Computed values

## BIT (space group No. 146)
evGW0 from r²SCAN results
Eg^dir (evGW₀): 4.54 eV

## B1 strontium monoxide
evGW0 from PBE results
Eg^dir (evGW₀): 5.88 eV
observed: smallest direct gap 5.79 eV (NaCl type, single crystal, 2 K, direct gap at X point)

## MgY2BaO5 (space group No. 71)
evGW0 from r²SCAN results
Eg^dir (evGW₀): 5.34 eV

## Mg2PN3 (space group Cmc21)
evGW0 from r²SCAN results
Eg^dir (evGW₀): 6.82 eV

## monoclinic indium orthoniobate
evGW0 from r²SCAN results
Eg^dir (evGW₀): 5.42 eV

## NaGaS2 (space group I-42d)
evGW0 from r²SCAN results
Eg^dir (evGW₀): 4.73 eV

## TlI-type stannous sulfide
evGW0 from PBE results
Eg^dir (evGW₀): 1.13 eV
observed: SnS (orthorhombic layered, Pnma): smallest direct gap 1.33 eV (single crystal, 300 K, spectroscopic ellipsometry)

## VMg2N3 (space group No. 12)
evGW0 from r²SCAN results
Eg^dir (evGW₀): 1.35 eV

## La3PSe3 (space group Pm-3m)
evGW0 from r²SCAN results
Eg^dir (evGW₀): 1.42 eV

## SrGa4As4 (space group P-3m1)
evGW0 from r²SCAN results
Eg^dir (evGW₀): 0.49 eV

## ZnSc2S4 (space group Fd-3m)
evGW0 from PBE results
Eg^dir (evGW₀): 2.17 eV
observed: band gap 2.07 eV (powder, diffuse reflectance)

## Cd4CsAs3 (space group No. 123)
evGW0 from PBE results
Eg^dir (evGW₀): 0.74 eV

## AsTeI (space group No. 156)
evGW0 from PBE results
Eg^dir (evGW₀): 1.39 eV

## PbCa3Se4 (space group No. 139)
evGW0 from r²SCAN results
Eg^dir (evGW₀): 2.46 eV

## KGeBr3 (space group R3c)
evGW0 from PBE results
Eg^dir (evGW₀): 3.22 eV

## Na3Br3Cl2O4 (space group No. 12)
evGW0 from PBE results
Eg^dir (evGW₀): 4.57 eV